Computed values

## Na<sub>3</sub>CrMo<sub>2</sub>O<sub>6</sub> (space group C2/m, No. 12)
PBEsol results
remark: not the ground state
formation energy: -1.73 eV/atom

## AuGa<sub>2</sub>AlAs<sub>4</sub> (space group I-42m, No. 121)
HSE06 results
formation energy: -0.21 eV/atom

## VMn2Ga (space group P4/mmm)
PBEsol results
remark: doubtful
volume: 11.9 Å³/atom
lab value: VMn2Ga (Fm-3m): volume = 14.15 Å³/atom (diffraction)

## AgAl<sub>2</sub>O<sub>3</sub>Br (space group Cm, No. 8)
optB88-vdW results
volume: 15.4 Å³/atom

## Pb5C4Ge (space group I-4m2)
rev-vdW-DF2 results
computed band gap: 0.00 eV

## YScGe<sub>2</sub> (space group Amm2, No. 38)
PBEsol results
bulk modulus: 92 GPa

## RaCd2Sb2 (space group P-3m1), at 4 GPa
r2SCAN results
lowest optical phonon at the zone centre (negative if imaginary): 43.33 cm⁻¹

## ordered Cd<sub>0.2</sub>Hg<sub>0.8</sub>Se<sub>0.6</sub>Te<sub>0.4</sub> (space group Imm2, No. 44), +1.6% biaxial strain parallel to (001)
PET-OMat-S (machine-learned potential) results
volume: 33.4 Å³/atom

## D019 WIr<sub>3</sub> (space group P6<sub>3</sub>/mmc, No. 194)
r2SCAN results
lattice constant a: 5.510 Å
lattice constant c: 4.395 Å
density: 21.86 g/cm³
mean distance to the nearest neighbour: 2.712 Å
lab value: a = 5.496, c = 4.39 Å (diffraction)

## TiRuAl6 (space group P4/mmm)
HSE06 results
volume: 14.8 Å³/atom

## In3Al2As4Sb (space group R3m)
r2SCAN results
remark: without LO-TO splitting
highest zone-center phonon frequency: 362 cm-1

## Ga2AlIn2Sb5 (space group R3m)
PBEsol results
formation energy: -0.08 eV/atom

## Sr<sub>3</sub>Bi<sub>2</sub>O<sub>4</sub>Te<sub>2</sub> (space group R-3m, No. 166)
HSE06+D3(BJ) results
elastic constant C13: 36.10 GPa
elastic constant C33: 85.46 GPa
elastic constant C44: 30.36 GPa
Poisson's ratio (Hill average): 0.295
longitudinal speed of sound in a polycrystal: 3.775 km/s
transverse speed of sound in a polycrystal: 2.037 km/s

## CaRhN (space group P4/mmm, No. 123)
r2SCAN+D3(BJ)-ATM+SOC results
formation energy: -0.75 eV/atom

## Hf<sub>3</sub>ZrTi<sub>2</sub>Au<sub>3</sub>Cu<sub>3</sub> (space group Cmm2, No. 35), +2.4% strain along the [001] axis, no transverse cell relaxation
r2SCAN+SOC results
density of states within about 0.4 eV of the Fermi level: 0.512 states/eV per atom

## ordered In<sub>0.5</sub>Al<sub>0.5</sub>N (space group R3m, No. 160)
PET-OMat-S (machine-learned potential) results
mean lattice thermal conductivity at 300 K: 75.49 W/(m K)
lattice thermal conductivity across the c axis at 300 K: 81.93 W/(m K)
lattice thermal conductivity along the c axis at 300 K: 62.59 W/(m K)
mean lattice thermal conductivity at 300 K with a single isotope of each element: 76.34 W/(m K)

## SnGeSi<sub>4</sub> (space group P3m1, No. 156), external pressure of 4 GPa
HSE06 results
computed smallest direct gap: 1.049 eV

## Hf<sub>4</sub>Pd (space group I4/mmm, No. 139)
r2SCAN results
density: 13.19 g/cm³
mean distance to the nearest neighbour: 2.959 Å
lattice constant a: 3.214 Å
lattice constant c: 19.99 Å
mean distance from the Hf site to its 14 nearest neighbours: 3.249 Å

## Sr<sub>2</sub>YScAg<sub>4</sub>Zn<sub>2</sub> (space group C222, No. 21)
r2SCAN results
remark: without LO-TO splitting
highest zone-center phonon frequency: 195 cm-1

## BaCu<sub>4</sub>As<sub>2</sub> (space group Cmmm, No. 65), external pressure of 20 GPa
optB86b-vdW results
density of states within about 0.2 eV of the Fermi level: 0.338 states/eV per atom

## Ta8AlGaGe2 (space group P422)
optB88-vdW results
density of states within about 0.4 eV of the Fermi level: 0.605 states/eV per atom

## SrYCuS<sub>3</sub> (space group Cmcm, No. 63)
rVV10 results
computed band gap: 1.28 eV

## Ta<sub>5</sub>W<sub>4</sub> (space group P-3m1, No. 164)
r2SCAN results
density: 17.87 g/cm³
mean distance to the nearest neighbour: 2.734 Å
lattice constant a: 4.589 Å
lattice constant c: 8.359 Å
mean distance from the Ta site to its 8 nearest neighbours: 2.813 Å

## Au2 Ce1 Mg1 (space group Fm-3m, cubic)
PET-OMat-S (machine-learned potential) results
formation energy: -0.68 eV/atom